First-principles data

| Formula | Space group | System | Theory | Result | measured |
|---|---|---|---|---|---|
| CPd$_2$TaV$_3$ | Fd-3m | - | DFT (PBE) | cell length a 11.60 Å | - |
| Au$_2$CoInSn | P3m1 | - | DFT (PBE) | cell length a 4.501 Å; c lattice constant 5.972 Å; D$_{calc}$ 10.88 g/cc; nearest-neighbor distance averaged over all atoms 2.753 Å | - |
| As$_3$CoKO$_9$ | Cc | - | PBE+U | cell length a 12.13 Å; lattice parameter b 7.061 Å; c lattice constant 10.35 Å; β (conventional cell) 90.80 ° | - |
| Ge$_4$Ni$_3$Pt | Pm | - | DFT (PBE) | cell length a 5.466 Å; lattice parameter b 3.561 Å; c lattice constant 5.970 Å; D$_{calc}$ 9.455 g/cc; nearest-neighbor distance averaged over all atoms 2.393 Å; β (conventional cell) 90.15 ° | - |
| LiMoOS | R3m | 15 GPa | DFT (PBEsol) | cell length a 2.886 Å; c lattice constant 17.48 Å; D$_{calc}$ 5.964 g/cc; nearest-neighbor distance averaged over all atoms 2.084 Å; shortest O nearest-neighbour distance 1.910 Å; longest O–X distance (X = first-shell neighbor) 2.177 Å | - |
| Pt$_2$Si$_2$Th | P4/nmm | (001) in-plane biaxial strain of -3% | DFT (r2SCAN) | cell length a 4.148 Å; c lattice constant 10.19 Å; D$_{calc}$ 12.86 g/cc; nearest-neighbor distance averaged over all atoms 2.592 Å; shortest Th nearest-neighbour distance 3.156 Å; longest Th–X distance (X = first-shell neighbor) 3.896 Å | unstrained Pt2Si2Th (P4/nmm): a = 4.255, c = 9.784 Å (diffraction) |
| Au$_3$InO$_2$ | Pmma | [001] axis strained uniaxially by +2.25% | DFT (r2SCAN) | cell length a 7.524 Å; lattice parameter b 6.097 Å; c lattice constant 5.071 Å; D$_{calc}$ 10.53 g/cc; nearest-neighbor distance averaged over all atoms 2.095 Å; shortest In nearest-neighbour distance 2.388 Å | - |
| N$_2$O$_2$VY$_2$ | P-6m2 | 2.5 GPa | DFT (PBE) | cell length a 3.313 Å; c lattice constant 9.516 Å; D$_{calc}$ 5.302 g/cc; nearest-neighbor distance averaged over all atoms 2.120 Å | - |
| Nb2C | Pnma | +2.25% biaxial strain in the (001) plane | DFT (PBEsol) | cell length a 11.10 Å; lattice parameter b 3.137 Å; c lattice constant 4.866 Å; D$_{calc}$ 7.756 g/cc; nearest-neighbor distance averaged over all atoms 2.182 Å; shortest C nearest-neighbour distance 2.182 Å | unstrained Nb2C (hexagonal): density 7.8 g/cm³ (298 K) |
| O$_5$TiW | I4mm | 6 GPa | DFT (PBE) | cell length a 5.146 Å; c lattice constant 8.973 Å; D$_{calc}$ 4.356 g/cc; nearest-neighbor distance averaged over all atoms 1.839 Å | - |
| WMoO6 | Pmm2 | -1% biaxial strain in the (010) plane | DFT (PBEsol) | cell length a 3.732 Å; lattice parameter b 7.524 Å; c lattice constant 3.905 Å; D$_{calc}$ 5.691 g/cc; nearest-neighbor distance averaged over all atoms 1.817 Å; shortest Mo nearest-neighbour distance 1.722 Å | - |
| PbTiO4 | Cmmm | +1.2% biaxial strain in the (001) plane | DFT-LDA | cell length a 6.820 Å; lattice parameter b 6.843 Å; c lattice constant 3.104 Å; D$_{calc}$ 7.315 g/cc; nearest-neighbor distance averaged over all atoms 1.990 Å; shortest Ti nearest-neighbour distance 1.956 Å | - |
| Mo$_3$Se$_8$Ta | P-6m2 | (0001) in-plane biaxial strain of -0.8% | PBE+D3(BJ) | cell length a 3.291 Å; D$_{calc}$ 7.671 g/cc; nearest-neighbor distance averaged over all atoms 2.540 Å; shortest Se nearest-neighbour distance 2.530 Å; longest Se–X distance (X = first-shell neighbor) 2.570 Å; perpendicular strain ε$_⊥$ along the (0001) normal 0.224 % | - |
| CuAu-ordered In$_{0.5}$Ga$_{0.5}$Sb | P-4m2 | (001) in-plane biaxial strain of -2% | DFT (PBEsol) | cell length a 4.374 Å; c lattice constant 6.460 Å; D$_{calc}$ 5.752 g/cc; nearest-neighbor distance averaged over all atoms 2.687 Å; shortest Sb nearest-neighbour distance 2.654 Å; longest Sb–X distance (X = first-shell neighbor) 2.786 Å | - |
| Fe$_5$NdP$_3$ | Cmcm | - | DFT (PBE) | cell length a 3.739 Å; lattice parameter b 11.90 Å; c lattice constant 10.84 Å | - |
| Cr$_2$Ir$_{15}$Mg$_8$ | C2/m | - | DFT (PBE) | cell length a 18.68 Å; lattice parameter b 5.205 Å; c lattice constant 8.525 Å; β (conventional cell) 96.40 ° | - |
| NbSe$_8$W$_3$ | Pmm2 | - | PBE+D3(BJ) | cell length a 3.317 Å; lattice parameter b 12.65 Å; c lattice constant 5.747 Å; D$_{calc}$ 8.785 g/cc; nearest-neighbor distance averaged over all atoms 2.542 Å; shortest Nb nearest-neighbour distance 2.567 Å | - |
| Co$_7$Ge$_6$Zr$_4$ | Im-3m | - | DFT (PBE) | cell length a 7.881 Å; D$_{calc}$ 8.230 g/cc; nearest-neighbor distance averaged over all atoms 2.521 Å | - |
| 2H-MoTe$_2$ | - | 1 GPa | rev-vdW-DF2 | cell length a 3.532 Å; c lattice constant 13.88 Å; D$_{calc}$ 7.777 g/cc; nearest-neighbor distance averaged over all atoms 2.733 Å; d$_{min}$(Mo–any atom) 2.733 Å | MoTe2 (2H, P63/mmc) at ambient pressure: a = 3.519, c = 13.964 Å (slightly Te-deficient, MoTe2-x with x 0.01 to 0.1); MoTe2 (hexagonal, P63/mmc) at ambient pressure: density 7.7 g/cm³ (298 K) |
| AgGaSeTe | Cm | [001] axis strained uniaxially by -1.6% | DFT (r2SCAN) | cell length a 11.83 Å; lattice parameter b 3.973 Å; c lattice constant 4.143 Å; D$_{calc}$ 6.853 g/cc; nearest-neighbor distance averaged over all atoms 2.630 Å; shortest Te nearest-neighbour distance 2.781 Å | - |
| MnFe2Ni3 | P2/m | -0.75% biaxial strain in the (001) plane | DFT (PBEsol) | cell length a 4.285 Å; lattice parameter b 2.444 Å; c lattice constant 6.098 Å; D$_{calc}$ 8.912 g/cc; nearest-neighbor distance averaged over all atoms 2.440 Å; shortest Mn nearest-neighbour distance 2.444 Å | - |
| β-N$_4$Si$_3$ | - | - | DFT (PBEsol) | cell length a 7.627 Å; c lattice constant 2.911 Å; D$_{calc}$ 3.177 g/cc; nearest-neighbor distance averaged over all atoms 1.737 Å; d$_{min}$(Si–any atom) 1.734 Å | a = 7.59, c = 2.92 Å (β, powder, X-ray and electron diffraction), density 3.2 g/cm³ (ceramic, hot-pressed, >95% N4Si3) |
| EuNi$_2$Tb$_2$ | C2/m | - | PBE+U | cell length a 13.27 Å; lattice parameter b 3.864 Å; c lattice constant 9.916 Å; β (conventional cell) 106.9 ° | - |
| Hf6NiSb2 | P-62m | -0.5% biaxial strain in the (0001) plane | DFT (PBEsol) | cell length a 7.584 Å; c lattice constant 3.590 Å; D$_{calc}$ 12.75 g/cc; nearest-neighbor distance averaged over all atoms 2.767 Å; shortest Ni nearest-neighbour distance 2.557 Å; longest Ni–X distance (X = first-shell neighbor) 2.557 Å | unstrained Hf6NiSb2 (P-62m): a = 7.656, c = 3.621 Å (single crystal, single-crystal X-ray diffraction) |